Calculations on CdI2-type MgCl₂ (+0.5% biaxial strain in the (0001) plane) with r²SCAN+D3(BJ) (remark: without LO-TO splitting) yield a highest zone-center phonon frequency of 347 cm⁻¹. Calculations on a two-dimensional structure of MoWO₆ (+2.4% biaxial strain in its plane) with LDA+U yield an energy relative to the unstrained cell of 18.92 meV/atom and a mean in-plane stress, positive in tension of 7.343 N/m. Calculations on CuNa₃O₂ in Ibam, No. 72 (-2.4% biaxial strain in the (001) plane, other dimensions held) with DFT (PBE) yield a calculated band gap of 1.36 eV. Calculations on hcp Y with PW91 yield a volume of 32.5 Å³ per atom. Measurements on Y (P63/mmc) find a volume of 33.18 Å³/atom (diffraction). With r2SCAN meta-GGA, we obtain for TaNbC2 in P-6 a lattice constant a of 5.312 Å, a lattice constant c of 6.007 Å, a density of 10.11 g/cm³ and a mean distance to the nearest neighbour of 2.161 Å. Calculations on WSeS in P3̄m1, No. 164 with PET-OMAD-S+D3(BJ) (machine-learned potential) yield a volume of 17.6 Å³ per atom. Calculations on Ti₂SrBaO₆ in Amm2, No. 38 with PBE+U yield a calculated band gap of 2.42 eV. Experiment gives Ba0.5Sr0.5TiO3 (alloy, Pm-3m) an optical gap of 3.05 eV (film, spin-coated at 5500 rpm on Si, annealed at 850 C, Tauc plot from reflectance). With DFT (PBEsol), we obtain for PtAl₃ in Pm3̄m, No. 221 a density of 7.720 g/cm³, a mean distance to the nearest neighbour of 2.759 Å, a lattice constant a of 3.901 Å and a mean distance from the Al site to its 12 nearest neighbours of 2.759 Å. Calculations on CdGeBr₆ in R3, No. 146 (on the lattice of CdSnBr6) with PBE0@PBE yield a calculated band gap of 3.05 eV. With MACE-MPA-0 (machine-learned potential), we obtain for Mn2Co4GaPb in R-3m a volume of 13.2 Å³ per atom. Calculations on Ga₂InPSb₂ in Imm2, No. 44 (+0.8% uniaxial strain along [100]) with DFT (PBE) yield a calculated band gap of 0.00 eV. With DFT (PBEsol), we obtain for Sc₂O₂Se in I4/mmm, No. 139 a formation energy of -2.97 eV per atom.